Calculated properties

1. Cl3I3InNa3 (space group P1): LDA (remark: doubtful: it includes the strain energy of another functional's geometry) formation enthalpy -1.44 eV/atom
2. AlB6N4P3 (space group R3m), +1.5% biaxial strain in the (0001) plane: GFN1-xTB (tight binding) mean atomic volume 9.5 A^3/atom
3. RbMgN3O6 (space group R3), on the lattice of CsMgN3O6: PBEsol (remark: without LO-TO splitting) top zone-centre optical mode 1387 cm⁻¹
4. O2SbSc4Te (space group P-6m2): LDA density of states N(E) averaged over approximately E_F ± 0.2 eV 0.439 states/eV per atom
5. CaSr2Te3 (space group P-3m1): WC electron effective mass m* 0.35 mₑ
6. As4MoTaW2 (space group Pmm2): PET-MAD-S 1.6 (machine-learned potential) Voigt–Reuss–Hill shear modulus 103.5 GPa, Young's modulus (Voigt–Reuss–Hill average) 261.9 GPa, polycrystalline Poisson's ratio ν (Hill average) 0.265, v_L (polycrystal) 5.214 km s⁻¹, v_t (polycrystal) 2.948 km s⁻¹, Debye temperature derived from elastic moduli 383.8 K
7. AlLiSe2 (space group I-42d): evGW@r2SCAN calculated minimum vertical band gap 4.886 eV; vs measured: AlLiSe2 (Pna21): band gap = 3.6 eV (powder, optical band gap)
8. CdSe5Sn4 (space group I4/m): SevenNet-l3i5 (machine-learned potential) (remark: doubtful: the cell's symmetry or starting geometry may have kept it from a lower structure) formation enthalpy -0.44 eV/atom
9. Pb4SSe2Te (space group Cm), +2% uniaxial strain along [001]: GFN1-xTB (tight binding) mean atomic volume 26.3 A^3/atom
10. AgMg2Pt (space group P4/mmm): r²SCAN Debye temperature derived from elastic moduli 246.5 K
11. Au3Ba2Si (space group Pmm2): BLYP formation enthalpy -0.77 eV/atom
12. I6In2LuRb (space group R3): HSE06 mean atomic volume 48.9 A^3/atom
13. Al6Co4NbTa (space group I4/mmm), +0.5% biaxial strain in the (100) plane: r²SCAN cell parameter along the c axis 19.52 Å, crystal density 7.108 g cm⁻³, avg. NN distance r_NN 2.509 Å, shortest bond length from Co to its first coordination sphere 2.440 Å, longest Co bond length in the first coordination shell 2.470 Å, strain perpendicular to the (100) plane -0.380 %
14. Hf2S6Ti (space group C2/m): r2SCAN+rVV10 crystal density 5.147 g cm⁻³, avg. NN distance r_NN 2.478 Å, lattice parameter a 13.21 Å, b lattice parameter 3.566 Å, cell parameter along the c axis 8.495 Å, angle between the a and c axes of the conventional cell 105.7 deg
15. LaMg2Sr (space group P4/mmm): MACE-MPA-0 (machine-learned potential) wavenumber of the lowest-lying optical phonon at the Brillouin zone centre (negative if imaginary) 66.47 cm⁻¹
16. As2BaCaLi2 (space group P-3m1): AFQMC cohesive energy of the solid 3.301 eV/atom
17. C3V5W (space group P3m1): r²SCAN formation enthalpy -0.52 eV/atom
18. BiIn2Ni3 (space group P-6m2): optB88-vdW (remark: doubtful) density of states N(E) averaged over approximately E_F ± 0.2 eV 0.491 states/eV per atom
19. CaZn2Al (space group R-3m): r²SCAN e-ph resistivity at room temperature (I ∥ ab) 16.23 μΩ cm, 300 K lattice-scattering resistivity along c 41.99 μΩ cm, EPC constant λ 0.646, electron mean free path at room temperature 6.192 nm
20. Ca2N2Pd (space group I4/mmm): LDA mean atomic volume 14.9 A^3/atom
21. AlCuIn4Te8 (space group P-42m): r²SCAN m_h* (harmonic average over directions) 0.316 mₑ
22. MgZn2Se3 (space group Cmc21), on the lattice of MgZn2S3: HSE06 calculated energy gap 3.62 eV
23. AlCoSi (space group F-43m): N12 mean atomic volume 13.2 A^3/atom
24. C3Si5 (space group I-42m): Tersoff (force field) mean atomic volume 12.5 A^3/atom